Computed values

With GGA-PBEsol, we obtain for BaAl4 (I4/mmm) a volume of 23 Å³ per atom. Calculations on cinnabar-type HgTe (+1% biaxial strain parallel to (0001)) with GGA-PBEsol yield a volume of 29 Å³ per atom. When unstrained HgTe (F-43m) is measured, the volume is 33.50 Å³/atom (diffraction). With CHGNet 0.3.0 (machine-learned potential), we obtain for ordered SrHf0.5Ti0.5O3 (I4/m, #87) (-0.5% biaxial strain parallel to (001)) a volume of 13 Å³ per atom. With PET-MAD-S 1.6 (machine-learned potential), we obtain for Al3PAsSb (P3m1) a volume of 24 Å³ per atom. With r²SCAN, we obtain for La2ScFeO6 (R-3, #148) (under 10 GPa pressure) (remark: doubtful: the run may have ended in a false, metastable or unconverged electronic or spin state) a volume of 12 Å³ per atom. Calculations on LiB (P63/mmc, #194) with RPBE yield a volume of 12 Å³ per atom. Calculations on In8P3As5 (Pm) (Pm order with 54% unlike pairs) with MACE-MPA-0 (machine-learned potential) yield a volume of 28 Å³ per atom. With SevenNet-l3i5 (machine-learned potential), we obtain for B4P3N (P-43m, #215) a volume of 10 Å³ per atom. Calculations on ordered HfS0.5SeTe0.5 (P3m1, #156) (under 0.5 GPa pressure) with rev-vdW-DF2 yield a volume of 25 Å³ per atom. Calculations on LaIn3 (Pm-3m, #221) with GGA-PBE yield a volume of 28 Å³ per atom. Calculations on ordered ScGe0.5Sn0.5O3 (R3, #146) with MACE-MPA-0 (machine-learned potential) yield a volume of 13 Å³ per atom. Calculations on L12 PdAu3 with EAM (force field) yield a volume of 16 Å³ per atom. Calculations on RhCo3 (Pmm2, #25) with GGA-PBE yield a volume of 12 Å³ per atom. With PBE+D4, we obtain for InGaNSb (P3m1, #156) a volume of 22 Å³ per atom. With r²SCAN, we obtain for HfSnO4 (I41/a, #88) (under 8 GPa pressure) a volume of 11 Å³ per atom. With MS2, we obtain for Cr3B4 (Immm, #71) (+4.5% biaxial strain parallel to (100)) a volume of 8 Å³ per atom. As measured, unstrained Cr3B4 (Immm) has a volume of 8.20 Å³/atom (diffraction). Calculations on Li2RuAl (F-43m, #216) with GGA-PBE yield a volume of 13 Å³ per atom. Calculations on WSiC2 (P63mc, #186) with GGA-PBEsol yield a volume of 12 Å³ per atom. Calculations on ordered Sn0.5Ge0.5S (Cm, #8) with MACE-MPA-0 (machine-learned potential) yield a volume of 23 Å³ per atom. Calculations on ordered Mg0.5Zn0.5O (P-6m2, #187) ([0001] axis strained uniaxially by +1.6%) with PET-OMAD-S (machine-learned potential) yield a volume of 11 Å³ per atom. With GGA-PBE, we obtain for face-centered cubic Ru a volume of 14 Å³ per atom. In the lab, Ru (P63/mmc) shows a volume of 13.55 Å³/atom (diffraction). Calculations on ordered Hf0.6Ti0.4N (C2/m, #12) (-1.5% biaxial strain parallel to (100)) with PET-OMAD-S (machine-learned potential) yield a volume of 10 Å³ per atom. Calculations on Ru2PdNiSi4 (Pm) with GGA-PBE yield a volume of 14 Å³ per atom. With PET-MAD-S 1.6 (machine-learned potential), we obtain for InAlNSb (Cm, #8) (+2% biaxial strain parallel to (010)) a volume of 21 Å³ per atom. Calculations on Cd4SSeTe2 (R3m) with GGA-PBE yield a volume of 32 Å³ per atom. With GGA-PBEsol, we obtain for NaMgHBr2 (P2/m, #10) a volume of 21 Å³ per atom. Calculations on B3AlN2P2 (P3m1) with MACE-MPA-0 (machine-learned potential) yield a volume of 10 Å³ per atom. Calculations on L12 TiPt3 with PET-OMat-S (machine-learned potential) yield a volume of 15 Å³ per atom. Experimentally, it has a volume of 14.80 Å³/atom (diffraction). Calculations on ordered Na0.5Li0.5TaO3 (R32, #155) ([1-100] axis strained uniaxially by +1.5%) with PET-OMat-S (machine-learned potential) yield a volume of 12 Å³ per atom. With revPBE, we obtain for Ca2BiNbO6 (P4/mmm, #123) a volume of 16 Å³ per atom. With GGA-PBEsol, we obtain for NaGaSeTe (P4mm, #99) a volume of 23 Å³ per atom. With DFT-LDA, we obtain for In6Se7 (P21/m, #11) (under 3 GPa pressure) a volume of 23 Å³ per atom. In experiments on In6Se7 (P21) at ambient pressure, the volume is 25.55 Å³/atom (diffraction).